First-principles data

At the PW91 level, ZnFeO2 (space group P4/mmm) shows a volume of 10.2 Å³/atom.
According to DFT (PBE), La3FeAl2O9 (space group P4/mmm) has a volume of 11.2 Å³/atom.
At the DFT (PBEsol) level, monoclinic Cd3S2Se (space group Cm) (biaxially strained by -2.25% in the (100) plane, cell otherwise fixed) shows a mean distance to the nearest neighbour of 2.506 Å, a shortest distance from Cd to its first shell of neighbours of 2.486 Å and a longest distance from Cd to its first shell of neighbours of 2.596 Å.
At the DFT (PBE) level, hexagonal MgCuO2 (space group P-6m2) shows a formation energy of -1.59 eV/atom.
According to Stillinger-Weber (force field), Cd8S4Se3Te (space group Pm) (+2% uniaxial strain along [001]) has a volume of 27.2 Å³/atom.
At the DFT (PBE) level, hexagonal LiNbO2 (space group P-6m2) shows a density of 5.303 g/cm³, a mean distance to the nearest neighbour of 2.073 Å, a lattice constant a of 2.898 Å and a lattice constant c of 22.71 Å.
According to rigid-ion Morse (force field), rhombohedral ordered Mg0.5Zn0.5O (space group R3m) ((0001)-plane biaxial strain: +1.6%) has an energy relative to the unstrained cell of 4.343 meV/atom and a mean in-plane stress, positive in tension of 3.608 GPa.
According to r2SCAN meta-GGA, tetragonal SnZn3Te4 (space group P4/mmm) (at 2 GPa) has a density of states within about 0.2 eV of the Fermi level of 0.257 states/eV per atom.
According to DFT (PBE), hexagonal diamond Si (space group P63/mmc) (-1% biaxial strain in the (10-10) plane) (remark: doubtful: the gap is so narrow that the bands may be inverted) has an electron effective mass of 0.28 m_e. Experimentally, unstrained Si (Fd-3m) has an electron mass of 0.26 mₑ (a conductivity mass).
At the CHGNet 0.3.0 (machine-learned potential) level, orthorhombic FeSn2 (space group Fmmm) (+2% strain along [001], no Poisson relaxation) shows an energy relative to the unstrained cell of 3.099 meV/atom and a uniaxial stress, positive in tension of 2.281 GPa.
At the DFT (PBEsol) level, monoclinic ordered In0.75Al0.25As (space group Pm) shows a volume of 26.7 Å³/atom.
At the DFT (PBE) level, cubic Ce2ZnZrO6 (space group Fm-3m) shows a volume of 13.4 Å³/atom.
At the PBE+D3(BJ) level, monoclinic In3GaTeSe3 (space group Cm) (under uniaxial strain of +1% in the [001] direction) (remark: doubtful: the gap is so narrow that the bands may be inverted) shows an electron effective mass of 0.06 m_e.
According to PET-OMAD-S (machine-learned potential), trigonal Hf2WSiC4 (space group P3m1) (at 2 GPa) has a volume of 13.4 Å³/atom.
According to DFT (PBEsol), zinc-blende AlP ((001)-plane biaxial strain: +1%) has a lowest optical phonon at the zone centre (negative if imaginary) of 429.1 cm⁻¹, a mean electronic relative permittivity of 8.323, a long-wavelength refractive index (mean over directions) of 2.885 and a birefringence (extraordinary less ordinary index) of -0.019. In the lab, unstrained AlP (F-43m) shows an electronic permittivity of 7.54. In the lab, unstrained AlP (zincblende, F-43m) shows a refractive index of 3 (300 K).
According to WC, monoclinic TiSiO4 (space group C2) has a computed band gap of 3.48 eV.